First-principles data

Within DFT (r2SCAN), ZrAlSe (P4/nmm) (on the lattice of ZrGaSe) is found to have a density of states within about 0.2 eV of the Fermi level of 0.459 states/eV per atom.
Within OFR2, Ti₂N₂O (I4/mmm, #139) is found to have a formation energy of -2.1 eV/atom.
Within DFT (r2SCAN), epsilon-Ti₂N (remark: without LO-TO splitting) is found to have a highest zone-center phonon of 641 cm-1.
TiWPtAl₅ (Pmm2, #25) was studied in r2SCAN+rVV10, where its density of states within about 0.2 eV of the Fermi level equals 0.500 states/eV per atom.
Within DFT (PBEsol), FrOsF₆ (R3̄m, #166) (-2% biaxial strain in the (10-10) plane) (remark: without LO-TO splitting) is found to have a highest zone-center phonon of 665 cm-1.
CaAgGaSe₂S (P1, #1) was studied in DFT (r2SCAN), where its volume equals 24 Å³/atom.
Ta₂NiIrPt₂Zn₂ (C222, #21) was studied in SOGGA, where its volume equals 14 Å³/atom.
Within r2SCAN+D3(BJ), SbS (P3̄m1, #164) (+2.25% shear strain between [11-20] and [0001]) is found to have an energy relative to the unstrained cell of 0.711 meV/atom and a shear stress of 0.412 GPa.
Within DFT (PBEsol), Hf4AgGaN2 (P-6m2) (remark: without LO-TO splitting) is found to have a highest zone-center phonon of 542 cm-1.
Li₂Zn₃Al (R3̄m, #166) was studied in DFT (r2SCAN), where its lattice constant a equals 5.118 Å, its lattice constant c equals 12.54 Å, its density equals 4.151 g/cm³, its mean distance to the nearest neighbour equals 2.705 Å and its mean distance from Li to its 16 nearest neighbours equals 3.034 Å.
Within optPBE-vdW, SnS₂ (Fd3̄m, #227) (remark: without LO-TO splitting) is found to have a highest zone-center phonon of 302 cm-1. Experiment gives SnS2 (P-3m1) a highest zone-centre phonon of 339 cm⁻¹ (single crystal, room-temperature far-infrared reflectivity).
TiNbRu4Rh2Al4 (C2/m) was studied in r2SCAN+D3(BJ)-ATM, where its formation energy equals -0.9 eV/atom.
Within PET-MAD-S 1.6 (machine-learned potential), CaIr₂As₂ (I4/mmm, #139) is found to have a volume of 19 Å³/atom.
LaRu₂Si₂B (P4/mmm, #123) was studied in PET-OMat-S (machine-learned potential), where its elastic constant C44 equals 74.14 GPa, its Poisson's ratio (Hill average) equals 0.236, its longitudinal speed of sound in a polycrystal equals 6.347 km/s, its transverse speed of sound in a polycrystal equals 3.732 km/s and its elastic Debye temperature equals 491.8 K.
ScGaF₆ (Fm3̄m, #225) was studied in GW (G0W0 from HSE06), where its computed band gap equals 11.6 eV.
TaSn3S5TeSe2 (Pm) was studied in r2SCAN+rVV10, where its formation energy equals -0.6 eV/atom.